DFT results

Ni2RhSb (P4/mmm) / DFT (PBE) / density: 10.21 g/cm³ / energy above competing phases: 50 meV/atom / cohesive energy: 4.67 eV/atom / states at Fermi level: 0.54 per eV per atom
CuGa4As3S2 (I-4m2) / hybrid DFT (HSE06) / calculated band gap: 1.14 eV
potassium nitrite (Imm2) / DFT (r2SCAN) / static dielectric constant: 4.1 [experiment: KNO2 (phase not stated): static permittivity = 25 (305 K)]
actinium osmium silicide (AcOsSi3) (I4mm) / DFT (r2SCAN) / magnetic moment: 0.00 μB/atom
Be2ThSe4 (Cccm) / hybrid DFT (HSE06) / calculated least direct gap: 1.92 eV
LaCuTeSe (P21/m) / r²SCAN with spin-orbit coupling / spin splitting at the valence edge in r2SCAN: 0.000 meV / Rashba coefficient of the valence edge in r2SCAN: 0.00 eV Å / spin splitting at the conduction edge in r2SCAN: 0.000 meV / Rashba coefficient of the conduction edge in r2SCAN: 0.00 eV Å / valley splitting of the valence edge in r2SCAN: 0.000 meV
cesium silver antimony chloride double perovskite / DD-r²SCANH with spin-orbit coupling / calculated band gap: 3.00 eV
Nb7Mo2Pd intermetallic (R-3m), wavelength: 633, thickness: 10 / r²SCAN, for the best-conducting or the mean polarisation / energy of the lowest plasmon for the best-conducting or the mean polarisation: 11.36 eV
BaCu2Ga intermetallic (R-3m) / DFT (r2SCAN) / least plasma energy over polarisations: 2.27 eV / share of sunlight that a flat surface absorbs: 40 % / plasmonic quality −ε1/ε2 at 633 nm: 0.58 / reflectance at 633 nm: 62 % / transmittance of daylight through a film 10 nm thick: 45 %
LuCu2Ge2 (I4/mmm) / DFT (r2SCAN) / formation energy: -0.46 eV/atom
Ba2UO2Br2F4 (I4/mmm) / DFT (r2SCAN) / calculated Kane energy of the transition across the least direct gap: 0.00 eV
CaPdSn (F-43m) / DFT (r2SCAN) / width of the hyperbolic range of photon energy: 0.00 eV / chroma C*: 7 / lightness L*: 64 / redness a*: 6 / yellowness b*: -3 / least plasma energy over polarisations: 5.27 eV
thallium barium lanthanum fluoride (TlBaLaF6) (I4mm) / DFT (PBEsol) / density: 5.81 g/cm³
SbOCl (Pnma) / hybrid DFT (HSE06) / calculated band gap: 3.22 eV
barium germanide (BaGe4) (I4/mmm) / DFT (r2SCAN) / volume: 24.6 Å³/atom
rubidium gold oxide (Rb7Au5O2) (Immm) / hybrid DFT (HSE06) / calculated least direct gap: 1.67 eV
Na2Li4Br3Cl3 (Cm) / TASK / calculated band gap: 8.13 eV
yttrium phosphate (I-42m) / hybrid DFT (HSE06) / calculated least direct gap: 6.75 eV [experiment: YPO4 (I41/amd): optical gap = 8.55 eV (powder, 7 K, exciton peak in VUV luminescence excitation spectrum)]
K4MgMoN4 (Pban) / DFT (PBEsol) / calculated least direct gap: 2.01 eV
potassium tin phosphide (KSnP) (P63mc) / DFT (r2SCAN) / electronic permittivity by r2SCAN: 7.84
potassium tin tribromide (Cmcm) / r²SCAN+rVV10 with independent particles and HSE06's gap / electronic permittivity by independent particles: 4.51 / Abbe number: 9.2 / spread of the onset of absorption between polarisations: 0.53 eV / limiting solar efficiency of a film 500 nm thick: 4.9 % / absorption coefficient at 589 nm: 0.00 per μm
Cs2TlAsI6 (C2/m) / r²SCAN+rVV10 / formation energy: -0.94 eV/atom
beta-BiI (C2/m), temperature: 600, bands: hse06, doping: 20 / Boltzmann transport at a constant relaxation time (r²SCAN's bands fitted to HSE06's, without spin-orbit coupling) / Seebeck coefficient with 10²⁰ holes per cm³ at 600 K from the bands alone: 203 μV/K / conductivity mass with 10²⁰ holes per cm³ at 600 K: 0.94 mₑ / complexity factor with 10²⁰ holes per cm³ at 600 K: 1.2 / peak power factor with holes at 600 K for 10 fs: 13.2 μW/(cm K²) / peak power factor with holes at 600 K for 10 fs along the best axis: 23.9 μW/(cm K²) / ratio of the best axis's peak power factor with holes at 600 K to the worst axis's at that doping: 5.2
ZrHS (P-6m2) / DFT (r2SCAN) / volume: 12.8 Å³/atom
cesium indium carbide (CsIn2C4) (Pmma) / r²SCAN+rVV10, from the optical spectrum / plasma energy of the free electrons: 4.77 eV
SmZrF7 (P21/c) / DFT (r2SCAN) / volume: 15.8 Å³/atom [experiment: SmZrF7 (P21): volume = 15.87 Å³/atom (diffraction)]
indium titanium sulfide (In2TiS2) (P-3m1) / r²SCAN+rVV10, from the optical spectrum / plasma energy of the free electrons: 5.82 eV
HfSeIBr (Pnma) / r²SCAN+rVV10 / electron effective mass: 0.86 m_e
copper(I) sulfide (P4212) / r²SCAN+D4 / volume: 16.3 Å³/atom [experiment: Cu2S (P43212): volume = 15.02 Å³/atom (diffraction)]
(H3O)PbI3 (P63) / DFT (r2SCAN) / volume: 29.7 Å³/atom
Cu2IBr (I-42d) / DD-r²SCANH with spin-orbit coupling / excess of the least direct gap over the band gap by DD-r2SCANH: 0.00 eV
lithium cadmium oxide (LiCdO) (R-3m) / a calculation of effective masses (r²SCAN on HSE06's structure, without spin-orbit coupling) / mean hole mass: 0.46 mₑ / density-of-states mass of the electrons: 0.82 mₑ / electron mass in the lightest direction: 0.15 mₑ / electron mass in the heaviest direction: 1.03 mₑ / electrons' distance to the next band at their edge: 2.46 eV / density-of-states mass of the holes: 2.05 mₑ